Calculated properties

With HSE06@PBE, we obtain for GeSi2O6 in C222, no. 21 ((001) plane strained biaxially by +0.5%) a calculated smallest direct gap of 6.774 eV.
With PBE+D3(BJ), we obtain for Janus SnSSe in P3m1, no. 156 a bulk modulus of 36 GPa.
With PET-OMAD-S (machine-learned potential), we obtain for WTiHfN3 in P3m1, no. 156 a volume of 10.2 Å³/atom.
Calculations on AuIrLi in Imma, no. 74 with GGA-PBEsol yield a calculated band gap of 0.00 eV.
Calculations on TiZr2SiO8 in Cmm2, no. 35 with GGA-PBE (remark: doubtful) yield a mean electron effective mass of 1.71 m_e.
With GGA-PBE, we obtain for SnSeN2S in I-4m2 a lowest optical phonon at the zone centre (negative if imaginary) of -84.66 cm⁻¹.
With PET-OMAD-S (machine-learned potential), we obtain for Sr4Cs in R-3m, no. 166 an elastic constant C44 of 3.74 GPa, a Poisson's ratio (Hill average) of 0.270, a longitudinal speed of sound in a polycrystal of 2.308 km/s, a transverse speed of sound in a polycrystal of 1.296 km/s and an elastic Debye temperature of 111.3 K.
Calculations on AlGa2YN4 in Pm, no. 6 (uniaxial [100] strain of +1.6%) with HSE06@PBE yield a calculated smallest direct gap of 3.147 eV.
Calculations on LaScO3 in P3m1 with GGA-PBE (remark: doubtful: it includes the strain energy of another functional's geometry) yield a formation energy of -3.30 eV/atom.
Calculations on ordered Hf0.5Zr0.5O2 in Cmmm, no. 65 with GW (G0W0 from PBE) yield a calculated band gap of 5.32 eV.
Calculations on TaScSr2O6 in P4/mmm, no. 123 with GGA-PBE (remark: doubtful: it includes the strain energy of another functional's geometry) yield a formation energy of -3.34 eV/atom.
With GGA-PBE, we obtain for Co2Ir in P3m1, no. 156 a formation energy of 0.04 eV/atom.
Calculations on ferroelectric TaLiO3 in R3c, no. 161 (+1.5% uniaxial deformation along [11-20], cell otherwise fixed) with HSE06@PBE yield a calculated band gap of 5.57 eV. Experimentally, unstrained TaLiO3 (R3c) has a band gap of 4.8 eV (powder, UV-vis diffuse reflectance).
With WC, we obtain for CrB in Cmcm, no. 63 (uniaxial [010] strain of +1%) a density of states within about 0.2 eV of the Fermi level of 0.677 states/eV per atom and a mean Fermi velocity of 3.362 10⁵ m/s.
Calculations on Zn3CdSeTe3 in P3m1, no. 156 (at 4.5 GPa) with GGA-PBE yield a calculated band gap of 0.29 eV.
Calculations on ordered Mg3As1.5P0.5 in R-3m, no. 166 with PET-MAD-S 1.6 (machine-learned potential) (remark: without LO-TO splitting) yield a highest zone-center phonon frequency of 374 cm-1.